DFT results

## TaLaN2O (Pmc21, no. 26), carbon at the nitrogen position (CN) (4-fold site), substituted fraction x = 1/16
r²SCAN+D3(BJ)-ATM results
remark: doubtful
computed largest E_g near the Fermi energy: 0.454 eV
observed: undoped TaLaN2O (monoclinic perovskite, C2/m): band gap = 1.95 eV (powder, UV-vis diffuse reflectance)

## Ba2In2O5 (Pmm2), neutral O vacancy (site 4 of 4), 36-atom cell
HSE06 hybrid DFT results
computed largest E_g near the Fermi energy: 2.348 eV
computed HOMO-LUMO gap: 2.348 eV
observed: Ba2In2O5 (Ima2): optical gap = 2.94 eV (at an unstated temperature, by diffuse reflectance spectroscopy, on a polycrystal)

## HfSr3Ge2O9 (P-3m1, no. 164), selenium at the oxygen position (SeO) (next to 1 Ge and 1 Hf), substituted fraction x = 1/27
r²SCANh results
computed largest E_g near the Fermi energy: 3.529 eV
computed HOMO-LUMO gap: 3.529 eV

## GaAl4P2Sb3 (Cm), As substituting for Sb (next to 2 Al and 2 Ga), 1 in 9
SCAN0 results
computed largest E_g near the Fermi energy: 2.094 eV
computed HOMO-LUMO gap: 2.094 eV

## 2H-VSe2
SCAN0 results
remark: doubtful
computed largest E_g near the Fermi energy: 1.048 eV
computed HOMO-LUMO gap: 1.048 eV

## Zn3Mg2S2Te3 (Cm, no. 8), neutral tellurium vacancy (VTe) (site 2 of 3), 30-atom supercell
M06-SX results
computed largest E_g near the Fermi energy: 1.424 eV
computed HOMO-LUMO gap: 1.424 eV

## SO3 (P21/c, no. 14), palladium at the sulfur position (PdS), substituted fraction x = 1/8
r²SCAN+rVV10 results
computed largest E_g near the Fermi energy: 2.511 eV
computed HOMO-LUMO gap: 0.383 eV

## InAlS2 (Pnma), neutral Al vacancy, 32-atom cell
HSE06 hybrid DFT results
computed largest E_g near the Fermi energy: 0.803 eV
computed HOMO-LUMO gap: 0.000 eV
net spin magnetic moment per cell: 1 μB
largest local magnetic moment (spin contribution): 0.138 μB

## InYGeS4 (P21, no. 4), scandium at the yttrium position (ScY), substituted fraction x = 1/4
evGW0@PBEsol results
computed largest E_g near the Fermi energy: 2.757 eV
computed HOMO-LUMO gap: 2.757 eV

## MoO3 (Pnna, no. 52)
DFT (PBEsol) results
computed largest E_g near the Fermi energy: 1.654 eV
computed HOMO-LUMO gap: 1.654 eV
observed: MoO3 (Pnma): optical gap = 3.05 eV

## SnMgF6 (R-3, no. 148), bismuth at the tin position (BiSn), substituted fraction x = 1/4
DFT (PBEsol) results
computed largest E_g near the Fermi energy: 3.143 eV
computed HOMO-LUMO gap: 0.244 eV

## tetragonal MoSrO4, scandium at the strontium position (ScSr), substituted fraction x = 1/4
PBEsol+SOC results
remark: doubtful: the moment doesn't fit the electron count, so bands are partly filled on this k-mesh
computed largest E_g near the Fermi energy: 2.998 eV
computed HOMO-LUMO gap: 0.000 eV

## BiCu2AgF8 (I422, no. 97), chromium at the copper position (CrCu), substituted fraction x = 1/4
HISS results
remark: doubtful
computed largest E_g near the Fermi energy: 3.112 eV

## YLaNa2Se4 (P2/m, no. 10), arsenic at the selenium position (AsSe) (next to 1 La, 3 Na and 2 Y), substituted fraction x = 1/16
HSE06 hybrid DFT results
computed largest E_g near the Fermi energy: 1.304 eV
computed HOMO-LUMO gap: 0.900 eV
net spin magnetic moment per cell: 1 μB
largest local magnetic moment (spin contribution): 0.546 μB

## La4N2Se3 (C2/c, no. 15), phosphorus at the nitrogen position (PN), substituted fraction x = 1/8
DD-RSH-CAM+SOC results
computed largest E_g near the Fermi energy: 2.108 eV
computed HOMO-LUMO gap: 2.108 eV

## Al2Te5 (C2/m, no. 12)
HSE06+D3(BJ) results
computed largest E_g near the Fermi energy: 1.235 eV
computed HOMO-LUMO gap: 1.235 eV

## Ag2PdF5 (P-1, no. 2), neutral fluorine vacancy (VF) (site 3 of 3), 32-atom supercell
r²SCAN+D3(BJ)-ATM results
remark: doubtful
computed largest E_g near the Fermi energy: 0.384 eV

## In4Al4P7As (P2), Sn substituting for P (site 3 of 5), 1 in 14
DD-r²SCANH results
remark: doubtful
computed largest E_g near the Fermi energy: 0.642 eV
net spin magnetic moment per cell: 1 μB

## NiMg5O6 (C2/m, no. 12)
mBJ results
computed largest E_g near the Fermi energy: 5.050 eV
computed HOMO-LUMO gap: 5.050 eV

## AgYSr2Se4 (P2/m, no. 10), neutral yttrium vacancy (VY), 32-atom supercell
DFT (PBEsol) results
computed largest E_g near the Fermi energy: 0.733 eV
computed HOMO-LUMO gap: 0.000 eV

## Zr2Hf2SSe7 (P3m1, no. 156), tellurium at the selenium position (TeSe) (site 2 of 7), substituted fraction x = 1/28
r2SCAN meta-GGA results
computed largest E_g near the Fermi energy: 0.638 eV
computed HOMO-LUMO gap: 0.638 eV

## InGaSeTe (R3m), neutral Ga vacancy (next to 1 In and 3 Se), 32-atom cell
HSE06+D3(BJ) results
computed largest E_g near the Fermi energy: 0.362 eV

## SnPbSeTe (P2/m, no. 10)
HISS results
computed largest E_g near the Fermi energy: 0.226 eV
computed HOMO-LUMO gap: 0.226 eV

## Al6AsSb5 (Pmm2, no. 25)
HSE06 hybrid DFT results
computed largest E_g near the Fermi energy: 1.471 eV
computed HOMO-LUMO gap: 1.471 eV